First-principles data

When B20 manganese silicide is calculated with DFT-LDA, the V/N is 11 A^3/atom. In the lab, it shows a volume of 11.82 Å³/atom (diffraction).
When LuAg2 (I4/mmm) is calculated with r²SCAN+D3, the V/N is 20 A^3/atom.
We ran RPBE on AlB2-type HfB2 (P6/mmm) and found that its V/N is 10 A^3/atom. Experiment gives it a volume of 9.90 Å³/atom (diffraction).
We ran optB88-vdW on ReO3-type scandium(III) fluoride and found that its V/N is 17 A^3/atom. Experiment gives it a volume of 16.15 Å³/atom (300 K, diffraction).
We ran DFT-LDA on Mn2SiO4 (Pnma) and found that its V/N is 11 A^3/atom. In the lab, Mn2SiO4 (Pnma) shows a volume of 11.62 Å³/atom (diffraction).
We ran BEEF-vdW on spinel disilver tungstate and found that its V/N is 16 A^3/atom.
We ran r²SCAN+D3 on Ir1 Sn1 Zr1 (P6̄2c, no. 190) and found that its V/N is 19 A^3/atom. Measurements on Ir1 Sn1 Zr1 (P-62m) find a volume of 18.88 Å³/atom (diffraction).
We ran r²SCANh on fluorite europous fluoride and found that its V/N is 16 A^3/atom. As measured, it has a volume of 16.23 Å³/atom (diffraction).
We ran revPBE on Be4B (P4/nmm) and found that its V/N is 8 A^3/atom. Experimentally, it has a volume of 8.00 Å³/atom (diffraction).
We ran AM05 on P2 S8 Zn3 (P4̄n2, no. 118) and found that its V/N is 21 A^3/atom. Measurements on P2 S8 Zn3 (P-4n2) find a volume of 21.31 Å³/atom (diffraction).
When trieuropium tetrasulfide (I4̄3d, no. 220) is calculated with LAK, the V/N is 24 A^3/atom. Measurements on it find a volume of 22.14 Å³/atom (diffraction).
When Heusler Mn₂VGa is calculated with rev-vdW-DF2, the V/N is 12 A^3/atom. In experiments on it, the volume is 14.15 Å³/atom (diffraction).
We ran r²SCAN+D3 on strontium dinitrate (Pa3̄, no. 205) and found that its V/N is 13 A^3/atom. As measured, it has a volume of 13.23 Å³/atom (diffraction).
We ran HSE06+D3 on Heusler Co₂MnSi (Fm3̄m, no. 225) and found that its V/N is 11 A^3/atom. Experiment gives it a volume of 11.09 Å³/atom (diffraction).
We ran HSE06+D3 on magnesium ditantalate (P4₂/mnm, no. 136) and found that its V/N is 11 A^3/atom. Measurements on MgTa2O6 (P42/mnm) find a volume of 11.38 Å³/atom (diffraction).
When Gd5Si3 (P63/mcm) is calculated with DFT (PBE), the V/N is 26 A^3/atom. In experiments on it, the volume is 25.19 Å³/atom (diffraction).
We ran BLYP on Li₂SO₄·H₂O (P2₁, no. 4) and found that its V/N is 11 A^3/atom. Experimentally, Li2SO4·H2O (P21) has a volume of 10.33 Å³/atom (diffraction).
We ran r2SCAN meta-GGA on Ag2 K1 P1 S4 (I4̄2m, no. 121) and found that its V/N is 23 A^3/atom. Experiment gives it a volume of 22.56 Å³/atom (diffraction).
We ran BLYP on NiAs-type PtPb and found that its V/N is 25 A^3/atom. Experiment gives it a volume of 21.49 Å³/atom (diffraction).
We ran DFT (PBEsol) on B1 Pt2 (P6₃/mmc, no. 194) and found that its V/N is 13 A^3/atom.
We ran LAK on orthorhombic YF3 (Pnma) and found that its V/N is 12 A^3/atom. Experiment gives it a volume of 11.95 Å³/atom (diffraction).
When Ag2 K1 S3 Sb1 (P1̄, no. 2) is calculated with r²SCAN+D3, the V/N is 24 A^3/atom. As measured, it has a volume of 24.70 Å³/atom (293 K, diffraction).
We ran revPBE on Ag1 Rb2 S4 V1 (Fddd, no. 70) and found that its V/N is 32 A^3/atom. In experiments on Ag1 Rb2 S4 V1 (Fddd), the volume is 28.16 Å³/atom (diffraction).
When Br2 Hg3 Se2 (C2/m, no. 12) is calculated with RPBE (remark: it relaxed far from the starting structure), the V/N is 40 A^3/atom. Experiment gives Br2 Hg3 Se2 (C2/m) a volume of 28.79 Å³/atom (diffraction).